| Crystal | Symmetry | Case | measured | Functional | Remark | Result |
|---|---|---|---|---|---|---|
| ordered W0.5Mo0.5SSe | Cm, No. 8 | +1.6% uniaxial strain along [010] | W0.5Mo0.5SSe (alloy, P63/mmc): optical gap 1.74 eV (nanostructure, UV-Vis absorbance) | PBE+D3(BJ) | - | computed smallest direct gap 1.316 eV |
| trigonal Te | P3_121, No. 152 | at 1.5 GPa | Te (P3121) at ambient pressure: volume 33.94 Å³/atom (diffraction) | PET-OMat-S+D3(BJ) (machine-learned potential) | - | volume 31.0 Å³ per atom |
| ordered NaBr0.75Cl0.25 | Pm-3m, No. 221 | - | - | HSE06@PBE | - | computed smallest direct gap 5.562 eV |
| ordered Ge0.5Si2.5N4 | Pm, No. 6 | -1.6% biaxial strain in the (001) plane | - | PBEsol | doubtful | energy relative to the unstrained cell 7.775 meV/atom |
| Ta2Nb2VMoN6 | P-6, No. 174 | +3% uniaxial strain along [0001], other dimensions held | - | r2SCAN+rVV10 | - | density of states within about 0.4 eV of the Fermi level 0.355 states/eV per atom |
| LaMn2Ge2 | I4/mmm, No. 139 | -4.5% biaxial strain in the (001) plane, other dimensions held | - | PBE | - | mean distance to the nearest neighbour 2.525 Å; shortest distance from La to its first shell of neighbours 3.068 Å; longest distance from La to its first shell of neighbours 3.390 Å |
| BN | Fmm2, No. 42 | - | BN (F-43m): volume 5.91 Å³/atom (diffraction) | vdW-DF-cx | - | volume 8.7 Å³ per atom |
| TiHfMoSi6 | P2, No. 3 | - | - | WC | - | formation energy -0.59 eV per atom |
| AlSc2Ga3N6 | P3m1, No. 156 | -2% uniaxial strain along [0001] | - | MACE-MPA-0 (machine-learned potential) | - | energy relative to the unstrained cell 5.067 meV/atom; uniaxial stress, positive in tension -7.939 GPa |
| LaFeO3 | Pm-3m, No. 221 | at 6 GPa | LaFeO3 (orthorhombic perovskite, Pnma) at ambient pressure: ordered moment 3.9 μB (for Fe) | PBEsol | - | density of states within about 0.2 eV of the Fermi level 0.481 states/eV per atom; spin polarisation near the Fermi level -65.81 %; largest spin moment on one atom 2.308 μB |
| ordered ZnTe0.25Se0.75 | P-43m, No. 215 | - | - | Stillinger-Weber (force field) | - | bulk modulus 72 GPa |
| B2 AlRu | - | - | Poisson's ratio 0.28 (polycrystal, experimental column of Table 8) | PBEsol | - | elastic constant C44 137.1 GPa; Poisson's ratio (Hill average) 0.278; longitudinal speed of sound in a polycrystal 6.822 km/s; transverse speed of sound in a polycrystal 3.786 km/s; elastic Debye temperature 531.5 K |
| Mg4ZrSnO8 | P2/m, No. 10 | +4.5% biaxial strain in the (001) plane, other dimensions held | - | r2SCAN | - | mean electron effective mass 0.41 electron masses |
| Cu2HgBr4 | I-42m, No. 121 | - | - | GFN1-xTB (tight binding) | - | bulk modulus 15 GPa |
| ordered InTe0.5Se0.5 | R3m, No. 160 | - | - | LDA | - | volume 31.2 Å³ per atom |
| TiS2 | - | two-dimensional structure, on the lattice of SnS2 | - | PET-MAD-S 1.6 (machine-learned potential) | - | lowest optical phonon at the zone centre (negative if imaginary) -66.70 cm⁻¹ |